We ran PET-OMat-S (machine-learned potential) on Ta₃Ru₂Al₃ [Pmm2] and found that its volume is 15.8 Å³ per atom.
When GeHfN₂ [R3̄m] is calculated with r²SCAN+rVV10, the shear modulus (Hill average) is 107.3 GPa, the Young's modulus (Hill average) is 268.1 GPa, the elastic constant C11 is 348.9 GPa, the elastic constant C12 is 87.27 GPa and the elastic constant C13 is 90.69 GPa.
When Sn₂S₃Se [P3m1] (external pressure of 2 GPa) is calculated with PBE+D3(BJ) (remark: doubtful), the mean electronic relative permittivity is 10.25.
When InAl₂As₂Sb [Imm2] (-2% [001] uniaxial strain) is calculated with DFT-r2SCAN, the volume is 26.5 Å³ per atom.
We ran DFT-PBEsol on Al₆As₂PSb₃ [Cm] (under +2.25% shear between [100] and [010]) and found that its mean distance to the nearest neighbour is 2.479 Å, its shortest distance from P to its first shell of neighbours is 2.386 Å and its longest distance from P to its first shell of neighbours is 2.459 Å.
In the lab, unstrained Ag3In (Pm-3m) shows a = 4.144 Å (diffraction). When α′-Ag3In [Pm-3m] (-0.8% biaxial strain in the (111) plane) is calculated with DFT-PBE, the lattice constant a is 4.232 Å, the density is 9.611 g/cm³, the mean distance to the nearest neighbour is 2.972 Å, the shortest distance from Ag to its first shell of neighbours is 2.972 Å, the longest distance from Ag to its first shell of neighbours is 3.013 Å and the strain normal to the (111) plane is 1.249 %.
We ran DFT-PBE on DyPtBi [F-43m] (-0.75% biaxial strain in the (001) plane) and found that its calculated band gap is 0.00 eV.
When Ga6SbBi5 [Cm] (-3% uniaxial strain along [010]) is calculated with BLYP (remark: doubtful), the density of states within about 0.4 eV of the Fermi level is 0.162 states/eV per atom and the energy relative to the unstrained cell is 4.763 meV/atom.
We ran DFT-r2SCAN on Cu₂InGaO₄ [P2/m] and found that its mean electron effective mass is 0.48 electron masses.
When MgSnGe₂O₄ [Cm] is calculated with DFT (LDA), the mean electron effective mass is 0.41 electron masses.
When a 2D form of thallium gallium telluride (TlGaTe₂) (in-plane uniaxial ε = -1.5%, ⊥ shortest lattice translation) is calculated with revPBE (remark: doubtful), the electron affinity is 3.90 eV.
When perovskite lanthanum lutetium oxide (ε_biax = +1.6% in the (010) plane, all other strains zero) is calculated with DFT-PBEsol, the mean electron effective mass is 2.03 electron masses.
We ran DFT-r2SCAN on zinc-blende SiGe and found that its volume is 21.4 Å³ per atom.
When SZO (SrZrO₃) [P4mm] is calculated with GW (G0W0@LDA), the calculated band gap is 5.28 eV.
We ran PET-OMAD-S (machine-learned potential) on TaHfN [P31m] and found that its shear modulus (Hill average) is 118.0 GPa, its Young's modulus (Hill average) is 300.1 GPa, its elastic constant C11 is 363.9 GPa, its elastic constant C12 is 132.6 GPa, its elastic constant C13 is 150.0 GPa and its elastic constant C33 is 376.1 GPa.
As measured, BP (F-43m) has a volume of 11.68 Å³/atom (diffraction). We ran DFT (LDA) on boron phosphide (BP) [P6₃/mmc] and found that its volume is 15.4 Å³ per atom.
Experimentally, InSb (F-43m) has a volume of 33.98 Å³/atom (diffraction). We ran DFT-PBE on wurtzite indium(III) antimonide [P6₃mc] and found that its volume is 36.4 Å³ per atom.
When BaSnHf₂O₆ [Pmm2] is calculated with r²SCAN+rVV10 (remark: doubtful: it includes the strain energy of another functional's geometry), the formation energy is -3.32 eV per atom.
When MnZn₅O₆ [P3m1] (+3% [112̄0] uniaxial strain) is calculated with DFT-PBE, the volume is 12.7 Å³ per atom.
We ran DFT-PBE on BST50 (BaSrTi₂O₆) [Amm2] ((001) plane strained biaxially by +1.5%) and found that its lattice constant a is 4.015 Å, its lattice constant b is 8.034 Å, its lattice constant c is 8.063 Å, its density is 5.321 g/cm³, its mean distance to the nearest neighbour is 2.097 Å and its shortest distance from Ba to its first shell of neighbours is 2.802 Å.
When a 2D form of Ba₅SnO₆ is calculated with DFT-PBE, the mean electron effective mass is 1.06 electron masses.
When CuIr [P4/mmm] is calculated with DFT-PBE, the volume is 13.4 Å³ per atom.
When TiWTaC₃ [C2/c] is calculated with DFT-PBEsol, the formation energy is -0.56 eV per atom.
As measured, unstrained ZnO (P63mc) has a band gap of 3.4 eV (0 K). We ran GW (G0W0@PBE) on B1 zinc(II) oxide ((001) plane strained biaxially by +1%) and found that its calculated band gap is 2.02 eV.